First-principles data

## Cu2CdWO6 [Pbca, #61]
r2SCAN+U results
cell volume per atom: 12.8 Å^3/atom

## AgInSe2 [Cmmm, #65]
r2SCAN+rVV10 results
cell volume per atom: 29.2 Å^3/atom
experimental value: AgInSe2 (I-42d): volume = 27.27 Å³/atom (diffraction)

## PbPoO3 [Cc, #9]
DFT (r2SCAN) results
cell volume per atom: 16.8 Å^3/atom

## alpha-Mg2C3
r2SCANh results
cell volume per atom: 12.5 Å^3/atom

## Ta3B8 [Fmmm]
DFT (r2SCAN) results
cell volume per atom: 9.6 Å^3/atom

## Sc4SnSb3 [Pm-3m, #221]
DFT (r2SCAN) results
cell volume per atom: 25.5 Å^3/atom

## C40 VSi2 [P6422]
DFT-PBEsol results
cell volume per atom: 12.4 Å^3/atom
experimental value: volume = 12.82 Å³/atom (diffraction)

## HgZnSiSe4 [I-4]
r2SCAN+rVV10 results
cell volume per atom: 24.4 Å^3/atom

## Li2Cu4TiWTe8 [I-4m2, #119]
hybrid DFT (HSE06) results
cell volume per atom: 28.9 Å^3/atom

## MnP-type VS, non-spin-polarized
DFT (r2SCAN) results
cell volume per atom: 13.5 Å^3/atom
experimental value: VS (Pnma): volume = 14.11 Å³/atom (diffraction)

## In2ThF6 [P-62m, #189]
DFT (r2SCAN) results
cell volume per atom: 17.3 Å^3/atom

## Sr3Pd2Cu4As6 [I-4m2]
DFT (r2SCAN) results
cell volume per atom: 19.2 Å^3/atom

## Sc3C4 [I4/m]
DFT (r2SCAN) results
cell volume per atom: 12.1 Å^3/atom

## PbCO3 [R32, #155]
rev-vdW-DF2 results
cell volume per atom: 15.1 Å^3/atom
experimental value: PbCO3 (Pnma): volume = 13.54 Å³/atom (diffraction)

## AgTe3 [R-3m, #166]
DFT (r2SCAN) results
cell volume per atom: 28.2 Å^3/atom
experimental value: AgTe3 (R3m): volume = 28.44 Å³/atom (diffraction)

## FeGaRh2O6 [R3, #146]
r2SCAN+U results
cell volume per atom: 10.3 Å^3/atom